Computed values

hexagonal ordered Ge₁.₅Si₁.₅N₄ [P6̄, hexagonal], +1.6% (112̄0) biaxial strain by GGA-PBE -> cell length c 3.074 Å, theoretical density 4.109 g cm⁻³, average nearest-neighbor distance 1.791 Å, smallest first-neighbour distance of germanium 1.857 Å, maximum first-shell Ge–neighbour separation r_max 1.891 Å, strain along the (112̄0) plane normal -1.251 %
tetragonal zirconium silicon telluride (ZrSiTe) [P4/nmm, tetragonal], -0.5% (100) biaxial strain by PBE+D3(BJ) -> cell length c 8.872 Å, theoretical density 6.711 g cm⁻³, average nearest-neighbor distance 2.769 Å, smallest first-neighbour distance of zirconium 2.792 Å, maximum first-shell Zr–neighbour separation r_max 2.891 Å, strain along the (100) plane normal 0.306 % [measured: unstrained ZrSiTe (tetragonal, P4/nmm): a = 3.69, c = 9.496 Å (single crystal), density = 6.309 g/cm³ (X-ray density from lattice parameters)]
rhombohedral MgO₆Si₂Zn [R3, rhombohedral], -2.4% [112̄0] uniaxial strain by GGA-PBEsol -> cell length c 13.76 Å, theoretical density 4.551 g cm⁻³, average nearest-neighbor distance 1.804 Å, smallest first-neighbour distance of magnesium 1.984 Å, maximum first-shell Mg–neighbour separation r_max 2.212 Å, average strain perpendicular to the loading direction 0.665 %
tetragonal Co₃Nb₂Ru₃ [P4̄m2, tetragonal], -1% [100] uniaxial strain by GGA-PBEsol -> cell length c 7.436 Å, theoretical density 10.69 g cm⁻³, average nearest-neighbor distance 2.603 Å, smallest first-neighbour distance of niobium 2.590 Å, maximum first-shell Nb–neighbour separation r_max 2.678 Å, average strain perpendicular to the loading direction 0.391 %
rhombohedral CoOPtSe [R3m, rhombohedral], -3.6% (101̄0) biaxial strain by GGA-PBE -> cell length c 19.28 Å, theoretical density 10.45 g cm⁻³, average nearest-neighbor distance 2.039 Å, smallest first-neighbour distance of oxygen 1.960 Å, maximum first-shell O–neighbour separation r_max 2.064 Å, strain along the (101̄0) plane normal 4.920 %
tetragonal Al₂CsZn₂ [I4/mmm, tetragonal] by LDA (remark: doubtful) -> cell length c 10.92 Å
trigonal C₆Si₅Sn [P3m1, trigonal], -3.6% (101̄0) biaxial strain by GGA-PBEsol -> cell length c 15.05 Å, theoretical density 4.311 g cm⁻³, average nearest-neighbor distance 1.855 Å, smallest first-neighbour distance of tin 2.012 Å, maximum first-shell Sn–neighbour separation r_max 2.117 Å, strain along the (101̄0) plane normal 1.586 %
YbH2 [Pnma], -2% uniaxial strain along [100] by GGA-PBEsol -> cell length c 6.571 Å, theoretical density 9.168 g cm⁻³, average nearest-neighbor distance 2.230 Å, smallest first-neighbour distance of ytterbium 2.169 Å, maximum first-shell Yb–neighbour separation r_max 2.495 Å, average strain perpendicular to the loading direction 0.395 % [measured: YbH2 (Pnma): a = 5.875, b = 3.565, c = 6.781 Å (diffraction, on the paper's own axes); unstrained YbH2 (orthorhombic, Pnma): density = 8.09 g/cm³]
rhombohedral GaInO₆Zn₃ [R3m, rhombohedral], +3.6% [11̄00] uniaxial strain by GGA-PBEsol -> cell length c 40.96 Å, theoretical density 6.061 g cm⁻³, average nearest-neighbor distance 1.971 Å, smallest first-neighbour distance of zinc 1.948 Å, maximum first-shell Zn–neighbour separation r_max 2.009 Å, average strain perpendicular to the loading direction -1.236 %
tetragonal Co₂Fe₅MnNi₂ [P4/mmm, tetragonal], -2% [100] uniaxial strain by GGA-PBEsol -> cell length c 13.47 Å, theoretical density 8.650 g cm⁻³, average nearest-neighbor distance 2.416 Å, smallest first-neighbour distance of manganese 2.423 Å, maximum first-shell Mn–neighbour separation r_max 2.905 Å, average strain perpendicular to the loading direction 0.959 %
PdNiSi2 [Pmm2] by GGA-PBEsol -> cell length c 14.61 Å, theoretical density 7.235 g cm⁻³, average nearest-neighbor distance 2.343 Å
tetragonal FeMn₂Ni [P4mm, tetragonal], +3% [100] uniaxial strain by GGA-PBEsol (remark: doubtful) -> cell length c 6.905 Å, theoretical density 8.708 g cm⁻³, average nearest-neighbor distance 2.447 Å, smallest first-neighbour distance of iron 2.447 Å, maximum first-shell Fe–neighbour separation r_max 2.522 Å, average strain perpendicular to the loading direction -0.543 %